Calculated properties

* monoclinic Hf$_3$TaSi$_3$Ge (Pm, No. 6): vdW-DF-cx volume per atom 16.8 Å³ per atom
* alpha-quartz SiO2 (P3221), -1.2% uniaxial strain along [0001]: SevenNet-l3i5+D3(BJ) (machine-learned potential) volume per atom 12.5 Å³ per atom [measured: unstrained SiO2 (P3121): volume = 12.58 Å³/atom (diffraction)]
* tetragonal Pb$_2$ScSbO$_6$ (P4/mmm, No. 123), +2.4% equibiaxial strain in (100): DFT (PBE) volume per atom 14.2 Å³ per atom
* tetragonal AlTlIn$_2$Sb$_4$ (P$\bar{4}$m2, No. 115): MACE-MPA-0 (machine-learned potential) volume per atom 34.9 Å³ per atom
* trigonal Ti$_7$SiC$_8$ (P3m1, No. 156): optB88-vdW volume per atom 11.9 Å³ per atom
* tetragonal Bi$_2$HfSrSb$_4$ (P4/mmm, No. 123): DFT (PBEsol) volume per atom 27.2 Å³ per atom
* B20 cobalt monosilicide: GFN1-xTB (tight binding) volume per atom 11.5 Å³ per atom
* InAlN2 (P3m1), +1% biaxial strain in the (0001) plane: SevenNet-0 (machine-learned potential) volume per atom 13.5 Å³ per atom